Computed values

mBEEF predicts that tetragonal In2SnS (space group I-42d, tetragonal) (uniaxial [110] strain of +1.5%) has an energy relative to the unstrained cell of 1.029 meV/atom and a uniaxial stress, positive in tension of 0.747 GPa.
PET-OMAD-S+D3(BJ) (machine-learned potential) gives triclinic H2AlCl5 (space group P1, triclinic) a shear modulus (Hill average) of 5.44 GPa, a Young's modulus (Hill average) of 12.93 GPa and a Poisson's ratio (Hill average) of 0.189.
DFT (LDA) predicts that orthorhombic B2NP (space group Pmc2_1, orthorhombic) (remark: doubtful: it includes the strain energy of another functional's geometry) has a formation energy of -0.7 eV per atom.
DFT-PBEsol gives Ba2TiPtO6 (space group Fm-3m) a Poisson's ratio (Hill average) of 0.275, a longitudinal speed of sound in a polycrystal of 6.200 km/s, a transverse speed of sound in a polycrystal of 3.452 km/s and an elastic Debye temperature of 491.1 K.
HSE06@PBE gives hexagonal bismuth tellurium chloride (BiTeCl) (space group P6_3mc, hexagonal) a computed band gap of 1.7 eV. Experiment gives BiTeCl (P63mc) a band gap of 0.7 eV (polar hexagonal layered, optical spectroscopy).
mTASK gives tetragonal TiAuIn2 (space group P4/mmm, tetragonal) (-3.6% [001] uniaxial strain, lateral dimensions fixed) a density of states within about 0.2 eV of the Fermi level of 0.496 states/eV per atom and a mean Fermi velocity of 4.814 10⁵ m/s.
DFT-HSE06 gives Y2CuAl3 (space group Cm) an elastic Debye temperature of 427.2 K.
HSE12s gives tetragonal Mn3AuN (space group P-4m2, tetragonal) a volume of 15 Å³ per atom.
DFT-PBEsol predicts that tetragonal Fe4CoGa (space group P4/mmm, tetragonal) has a magnetic moment of 1.7 μB per atom.
HISS predicts that rhombohedral In5Al2P4As3 (space group R3m, rhombohedral) (+2.4% (0001) biaxial strain) has a volume of 26 Å³ per atom.
DFT-PBEsol gives tetragonal IrPdNi2Si2 (space group P4mm, tetragonal) (remark: without LO-TO splitting) a highest zone-center phonon of 445 cm⁻¹.
PBEsol+DMFT predicts that Co3Si (space group Pm-3m) (+1.5% biaxial strain in the (111) plane, other dimensions held) has a largest lasting moment of a d shell in the paramagnet of 0.545 μB, a largest instantaneous moment of a d shell of 1.518 μB and a mass enhancement of the quasiparticles of 1.948.
DFT-PBEsol gives tetragonal ordered In0.4Al0.6As (space group I-4m2, tetragonal) a computed band gap of 0.8 eV.
AM05 predicts that trigonal NaAgCdS2 (space group P3m1, trigonal) has a formation energy of -0.5 eV per atom.
PET-MAD-S 1.6 (machine-learned potential) gives orthorhombic Sr2AuCu (space group Amm2, orthorhombic) a lowest optical phonon at the zone centre (negative if imaginary) of 83.25 cm⁻¹.
OFR2 predicts that trigonal ordered Ba0.25Sr0.75Al2 (space group P3m1, trigonal) has a volume of 24 Å³ per atom.